Simulation summary

Compound	Space group	Case	experimental value	Method	Remark	Volume [A^3/atom]
LaLuO3	Pnma	-2.4% biaxial strain parallel to (100)	-	r²SCAN	-	14.3
C15H7Cl2N4O2	P21/c	at 1 GPa	C15H7Cl2N4O2 (P21/c) at ambient pressure: volume = 11.85 Å³/atom (293 K, diffraction)	HSE06+D3(BJ)	-	10.8
H2NiO2	P-3m1	-	volume = 7.80 Å³/atom (293 K, diffraction)	r²SCAN+rVV10	-	7.4
calcium ferrite-type CaAl2O4	Pnma	at 16 GPa	CaAl2O4 (P21/c) at ambient pressure: volume = 12.73 Å³/atom (diffraction)	rigid-ion Morse (force field)	-	8.8
WIn2OF5	I4mm	-	-	PBEsol	-	18.1
Zn2LaSi2	P4/mmm	-	-	PET-OMAD-S (machine-learned potential)	-	18.0
RuRh	P-3m1	ε_[11-20] = +3%, uniaxial	-	r²SCAN	-	13.9
TlFeSe2	C2/m	ε_[010] = -1%, uniaxial	unstrained TlFeSe2 (C2/m): volume = 25.75 Å³/atom (diffraction)	PBEsol	not the ground state; doubtful	22.8
Sr2Pd4As3Pb	P-4m2	-	-	MACE-MPA-0 (machine-learned potential)	-	21.6
Bi2AlS4I	C2/m	+2% biaxial strain parallel to (001)	-	PET-MAD-S 1.6 (machine-learned potential)	-	26.8
C6H8Cl6Cu2N4	P-1	-2.4% biaxial strain parallel to (001)	unstrained C6H8Cl6Cu2N4 (P-1): volume = 13.16 Å³/atom (293 K, diffraction)	PET-OMat-S+D3(BJ) (machine-learned potential)	not the ground state	12.2
InAlB2N4	I-42m	-	-	MACE-MPA-0 (machine-learned potential)	-	9.2
SnPt2SSe5	Cm	-	-	r²SCAN+D3(BJ)	-	22.7
Rb2Sn2PBi	P3m1	-	-	PBEsol	-	35.1
MgMo5S8	F-43m	-	-	PBEsol	-	18.1
Ir3Co4Pt	P4mm	-	-	r²SCAN	doubtful	12.9